{"compound": "TiGe₂O₆", "space_group": "C2/c, #15", "method": "rigid-ion Morse (force field)", "mean atomic volume [Å³ per atom]": 12.9}
{"compound": "BaPS₃", "space_group": "P2₁/c, #14", "system": "Ge on the P site, 25% Ge substitution", "method": "PBEsol", "remark": "doubtful: the moment doesn't fit the electron count, so bands are partly filled on this k-mesh", "net μ_spin per cell [μB]": 0.561, "max. atomic spin moment m_s [μB]": 0.037}
{"compound": "GaAlO3", "space_group": "R3c", "system": "(11-20) surface, 4.9 Å film", "method": "LDA", "calculated band gap E_g [eV]": 1.99, "expt.": "GaAlO3 (alloy, R-3c): band gap = 6.45 eV (film, XPS energy-loss onset)"}
{"compound": "Li2CuAlAs2", "space_group": "R3m", "system": "(11-20) surface, 4.1 Å film", "method": "PBEsol", "surface energy γ [J/m2]": 0.51}
{"compound": "β-cristobalite SiO2", "space_group": "I-42d", "method": "HSEsol", "calculated band gap E_g [eV]": 7.63, "expt.": "SiO2 (phase not stated): band gap = 9.2 eV"}
{"compound": "TaNbW2Si8", "space_group": "P-1", "method": "PET-MAD-S 1.6 (machine-learned potential)", "mean atomic volume [Å³ per atom]": 13.9}
{"compound": "BaSr2CdGe4Si", "space_group": "Cm", "method": "PBEsol", "mass density [g/cm3]": 5.421, "nearest-neighbor distance averaged over all atoms [Å]": 2.779, "cell length a [Å]": 12.41, "b [Å]": 4.327, "cell length c [Å]": 8.942, "lattice parameter β (conventional cell) [deg]": 108.4}
{"compound": "1T-PtSSe", "system": "nanosheet, 4 ML", "method": "PBE", "calculated band gap E_g [eV]": 0.00}
{"compound": "Ag-Al compound AgAl₃", "space_group": "C2/m, #12", "system": "(001) face, t_film = 14.4 Å", "method": "PBEsol", "surface energy γ [J/m2]": 1.05}
{"compound": "lead zirconium titanium oxide (Pb₂ZrTiO₆)", "space_group": "Amm2, #38", "system": "(010) face, t_film = 16.0 Å", "method": "LDA", "VBM depth below vacuum [eV]": 5.80}
{"compound": "zirconium titanium silicide (Zr₃Ti₂Si₃)", "space_group": "P6₃/mcm, #193", "system": "neutral B interstitial defect, 32-atom supercell, elemental reference states", "method": "PET-OMAD-S (machine-learned potential)", "defect formation enthalpy ΔH_f [eV]": -0.91}
{"compound": "rhombohedral Sb₂Se₃", "method": "PBE+D3", "remark": "doubtful: it includes the strain energy of another functional's geometry", "enthalpy of formation [eV per atom]": -0.28, "expt.": "Sb2Se3 (Pnma): formation enthalpy = -128.7 kJ/mol (298.15 K, weighted average of two determinations, calorimetry)"}
{"compound": "Cd6SeTe5", "space_group": "Cm", "method": "PBEsol", "mean atomic volume [Å³ per atom]": 33.2}
{"compound": "TiNbRu2", "space_group": "Fm-3m", "system": "(110) surface, 8.7 Å film", "method": "r2SCAN", "surface energy γ [J/m2]": 2.25}
{"compound": "Co2NiSi6", "space_group": "P-3m1", "system": "(10-10) surface, 9.8 Å film", "method": "PBE", "surface energy γ [J/m2]": 1.83}
{"compound": "zirconium nitride (Zr₂N)", "space_group": "P4₂/mnm, #136", "system": "C on the N site, site fraction 1/8", "method": "LAK", "average DOS within approximately ±0.4 eV of the Fermi level [states/eV per atom]": 0.433}
{"compound": "Ti-Nb-Co-Al compound TiNb₂Co₄Al₅", "space_group": "Pm, #6", "method": "r2SCAN", "average DOS within approximately ±0.4 eV of the Fermi level [states/eV per atom]": 0.704, "mixing energy relative to Ti₃Co₄Al₅ and Nb₃Co₄Al₅ in the Pm structure [meV per atom]": -7.965}
{"compound": "GeLu₂TiO₆", "space_group": "R3, #146", "method": "LDA", "enthalpy of formation [eV per atom]": -3.32}
{"compound": "Sn₃GeS₈", "space_group": "P2/m, #10", "method": "PBE0@PBE", "calculated smallest direct gap [eV]": 2.571}
{"compound": "TiMo", "space_group": "Cmmm", "system": "(100) surface, 10.9 Å film", "method": "PBE", "calculated band gap E_g [eV]": 0.00}
{"compound": "hafnium tin oxide (HfSnO₄)", "space_group": "C2/m, #12", "system": "(100) face, t_film = 10.5 Å", "method": "PBE", "CBM depth below vacuum [eV]": 4.33}
{"compound": "Au-In-Bi compound Au₃In₂Bi", "space_group": "C2/m, #12", "system": "(010) face, t_film = 5.4 Å", "method": "PBEsol+D3(BJ)", "remark": "doubtful: it includes the strain energy of another functional's geometry", "surface energy γ [J/m2]": 0.98}
{"compound": "Li2SrHfGe2", "space_group": "P-62m", "system": "neutral Ge-on-Li antisite, 36-atom cell, from the pure elements", "method": "SevenNet-0 (machine-learned potential)", "defect formation enthalpy ΔH_f [eV]": 0.18}
{"compound": "WMoTe4", "space_group": "C2/m", "system": "sheet, 1 layer", "method": "optB88-vdW", "calculated band gap E_g [eV]": 0.97}